1. TiBa$_{2}$S$_{3}$Se (#71): r2SCAN lattice constant a 4.762 Å, lattice constant b 4.965 Å, lattice constant c 15.79 Å
2. YNaSSe (11$\bar{2}$0) surface (#160), 6.0 Å slab: vdW-DF3-opt2 calculated smallest direct gap 1.516 eV
3. SnZn$_{2}$La$_{5}$ (#140), neutral Sn-on-Zn antisite defect (Sn$_\text{Zn}$), 32-atom simulation cell: HSE06 density of states within about 0.4 eV of the Fermi level 0.860 states/eV per atom
4. Pt$_{3}$Ti$_{5}$ (#193), neutral Pt-on-Ti antisite defect (Pt$_\text{Ti}$) (15-fold site), 32-atom simulation cell: HSEsol density of states within about 0.4 eV of the Fermi level 0.647 states/eV per atom
5. ZnBaSe$_{2}$ (101) surface (#84), 8.5 Å slab: PBEsol surface energy 0.32 J/m2
6. InAu$_{2}$Ti$_{3}$ (#123), neutral native In interstitial (In$_\text{i}$), 24-atom simulation cell: PBEsol density of states within about 0.4 eV of the Fermi level 1.051 states/eV per atom, spin polarisation near the Fermi level 1.28 %, largest spin moment on one atom 0.544 μB
7. Co$_{4}$HfSc (#216), neutral Co vacancy (V$_\text{Co}$), 24-atom simulation cell: PBEsol+DMFT largest lasting moment of a d shell in the paramagnet 0.312 μB, largest instantaneous moment of a d shell 1.481 μB
8. AlInO$_{3}$ (100) surface (#62), 10.5 Å slab: WC electron affinity 4.86 eV
9. AlB2-type scandium diboride (#191), B-site Cl (Cl$_\text{B}$), 1/16 substitution: r2SCAN density of states within about 0.4 eV of the Fermi level 0.237 states/eV per atom
10. ordered Cs$_{0.5}$K$_{0.5}$AcCl$_{4}$ (#74): r2SCAN mean electron mass 1.06 m_e
11. YSiO (R-3m), (11-20) surface, 7.5 Å film: HSE06 electron affinity 3.52 eV
12. orthorhombic antimony trisulfide: r²SCAN+D3(BJ) volume 24.5 Å³/atom; vs experimental value: volume = 24.37 Å³/atom (diffraction)
13. HfZrSi2 (Pmc21): r2SCAN density 7.836 g/cm³, mean distance to the nearest neighbour 2.588 Å, mean distance from Hf to its 7 nearest neighbours 2.765 Å, mean distance from Zr to its 7 nearest neighbours 2.768 Å
14. ordered LiBr$_{0.5}$I$_{0.5}$ (#8), Br-site Cl (Cl$_\text{Br}$) (site 1 of 2), 1/12 substitution: r²SCAN+rVV10 (remark: doubtful: it includes the strain energy of another functional's geometry) substitution energy -0.39 eV
15. MgCo2B2 (I4/mmm), (100) surface, 3.4 Å film: PBEsol work function 4.20 eV
16. Sr2Pd3AgBi4 (P-4m2): r²SCAN+D3(BJ)-ATM+SOC density of states within about 0.4 eV of the Fermi level 0.421 states/eV per atom
17. La4Pd2Ag5 (P2/m), (100) surface, 14.8 Å film: HISS work function 3.49 eV
18. Zn$_{2}$MgO$_{3}$ (10$\bar{1}$0) surface (#164), 10.4 Å slab: TM (remark: doubtful: the gap is so narrow that the bands may be crossed or inverted) calculated band gap 0.09 eV; vs experimental value: Zn2MgO3 (alloy, P63mc): band gap = 3.99 eV (film, optical transmission)
19. Zn$_{2}$Pt$_{3}$ (110) surface (#123), 6.0 Å slab: MACE-MPA-0 (machine-learned potential) surface energy 1.54 J/m2
20. PbMgCs$_{2}$ (#63), neutral Pb vacancy (V$_\text{Pb}$), 32-atom simulation cell, with respect to the elemental phases: vdW-DF-cx (remark: doubtful: it includes the strain energy of another functional's geometry) defect formation energy 1.60 eV
21. AuPd$_{3}$Ca$_{2}$As$_{4}$ (#115): HSE06 density of states within about 0.4 eV of the Fermi level 0.290 states/eV per atom
22. Cs4HgP2 (R-3m), (11-20) surface, 9.2 Å film: HSE06 calculated band gap 0.81 eV
23. Ga$_{3}$Co$_{4}$Ge (110) surface (#123), 6.0 Å slab: HSE06 (remark: doubtful) work function 4.26 eV
24. NbMo$_{2}$TiTe$_{3}$Se$_{5}$ (#6): r²SCAN+rVV10 density 6.571 g/cm³, mean distance to the nearest neighbour 2.591 Å, lattice constant a 6.058 Å, lattice constant b 3.424 Å, lattice constant c 13.53 Å, β of the conventional cell 90.88 °